Calculated properties

tetragonal perovskite BaTiO3, (100) plane strained biaxially by +1.5% | rigid-ion Morse (force field) (remark: doubtful) | strain-induced change in total energy 3.573 meV atom⁻¹ | mean biaxial stress (tension positive) 2.908 GPa
LiCaAlF6 in P312 | GGA-PBEsol | lowest q = 0 optical phonon frequency ν_opt (minus sign if imaginary) 128.3 cm^-1
ordered InGa0.5Al0.5O3 in R3 | rSCAN (remark: doubtful: it includes the strain energy of another functional's geometry) | heat of formation -2.23 eV atom⁻¹
ZrNb2MoN4 in Cm | GGA-PBEsol | density of states N(E) averaged over approximately E_F ± 0.2 eV 0.319 states/eV per atom
TaNbSe5 in I4mm, external pressure of 6 GPa | GGA-PBEsol | cell volume per atom 25.6 Å³ per atom
ScInO3 in R32, uniaxial strain ε = +1.6% along [11-20] | GGA-PBEsol | cell parameter a 5.404 angstrom | c lattice constant 14.40 angstrom | crystal density 5.622 g cm⁻³ | mean nearest-neighbour distance 2.096 angstrom | minimum distance from O to its nearest neighbors 2.067 angstrom | maximum first-shell bond length around oxygen 2.288 angstrom
Co2NiCu in P-6m2 | SevenNet-0 (machine-learned potential) | elastic modulus C44 51.90 GPa | ν_H 0.368 | v_L (polycrystal) 5.924 km/s | S-wave velocity of the polycrystalline material 2.708 km/s | Θ_D (elastic) 406.0 K
inverse Heusler Fe2NiSi, external pressure of 15 GPa | GGA-PBE | density of states N(E) averaged over approximately E_F ± 0.2 eV 0.965 states/eV per atom | ⟨v_F⟩ 2.819 10⁵ m/s | spin polarization around the Fermi energy -49.77 % | highest spin moment of any atom 2.441 Bohr magnetons
ordered Ba0.5Sr0.5TiO3 in P4mm | B3LYP | calculated bandgap energy 3.53 eV; vs measured: Ba0.5Sr0.5TiO3 (alloy, Pm-3m): optical gap 3.96 eV (film)
MnFeGe in P6_3/mmc, (0001) plane strained biaxially by -0.5% | LAK | magnetic moment 1.82 μB per atom
ordered Mg0.25Cd0.25Zn0.5O in P3m1, biaxially strained by +1.5% in the (0001) plane, cell otherwise fixed | PBE+D3(BJ) | hole eff. mass (directional harmonic avg.) 0.587 m₀
half-Heusler TiCoSb, (111) plane strained biaxially by -2.4% | GGA-PBE | cell volume per atom 16.6 Å³ per atom
Ir3Si in Pm-3m | GGA-PBE (remark: without LO-TO splitting) | highest phonon wavenumber at q = 0 (without LO–TO splitting) 202 cm^-1
CaSc2Sn2 in P4mm | GW (G0W0@PBEsol) (remark: doubtful: the step to a band edge, which was taken from another method's bands, may not hold here) | calculated bandgap energy 0.51 eV
ScCd4 in I4/m, uniaxial strain ε = -3% along [001] | r²SCAN (remark: doubtful: it includes the strain energy of another functional's geometry) | strain-induced change in total energy 8.227 meV atom⁻¹
Al3P2As in P3m1, uniaxial strain ε = +0.75% along [1-100] | PET-OMAD-S (machine-learned potential) | cell volume per atom 21.3 Å³ per atom
1T'-TaTe2 in C2/m, +2.4% biaxial strain in the (001) plane | r2SCAN+rVV10 | calculated bandgap energy 0.00 eV; vs measured: unstrained TaTe2 (C2/m): band gap 0 eV (metallic, no gap)
ScInSe3 in Cm | r2SCAN+rVV10 | effective mass of electrons 0.18 m₀
KLiTe in P4/nmm, (001) plane strained biaxially by +3% | r2SCAN+D3(BJ) (remark: doubtful) | hole eff. mass (directional harmonic avg.) 0.716 m₀
Mg3NH3 in Pm-3m | DFT-LDA (remark: without LO-TO splitting) | highest phonon wavenumber at q = 0 (without LO–TO splitting) 1042 cm^-1
AlBNP in P-6m2 | HSE06@PBE | calculated bandgap energy 1.20 eV
Fe3CoNi2 in P4/mmm | GGA-PBE | heat of formation -0.02 eV atom⁻¹
YSc2InN4 in I-4m2, (001) plane strained biaxially by -1% | GGA-PBE | cell volume per atom 12.6 Å³ per atom
GaSb | PBE0 | calculated bandgap energy 1.35 eV; vs measured: band gap 0.7 eV (cubic, 300 K)
MnAs in P63/mmc, on the lattice of MnSb | r²SCAN | magnetic moment 2.00 μB per atom; vs measured: unstrained MnAs (NiAs type, P63/mmc): saturation moment per atom 1.7 μB (0 K)
TaNbO5 in Pmc2_1, uniaxial strain ε = -0.75% along [010] | PET-OMAD-S (machine-learned potential) | cell volume per atom 17.5 Å³ per atom
VSnTe4 in P2/m | r²SCAN (remark: not the ground state; doubtful: it includes the strain energy of another functional's geometry) | heat of formation -0.25 eV atom⁻¹
In3GaN4 in Pm, +0.8% uniaxial strain along [010] | GGA-PBEsol | cell volume per atom 14.4 Å³ per atom
ordered Ga0.2Al0.8As in R3m, biaxially strained by +1% in the (11-20) plane, cell otherwise fixed | GGA-PBEsol | strain-induced change in total energy 2.329 meV atom⁻¹ | mean biaxial stress (tension positive) 1.661 GPa
ordered MgSn0.5Ge0.5O3 in R3 | GGA-PBE (remark: without LO-TO splitting) | highest phonon wavenumber at q = 0 (without LO–TO splitting) 635 cm^-1
EuSnNAs in P3m1 | r²SCAN (remark: doubtful: it includes the strain energy of another functional's geometry) | heat of formation -0.07 eV atom⁻¹
WGe2SiO8 in P3m1 | GGA-PBEsol | heat of formation -1.69 eV atom⁻¹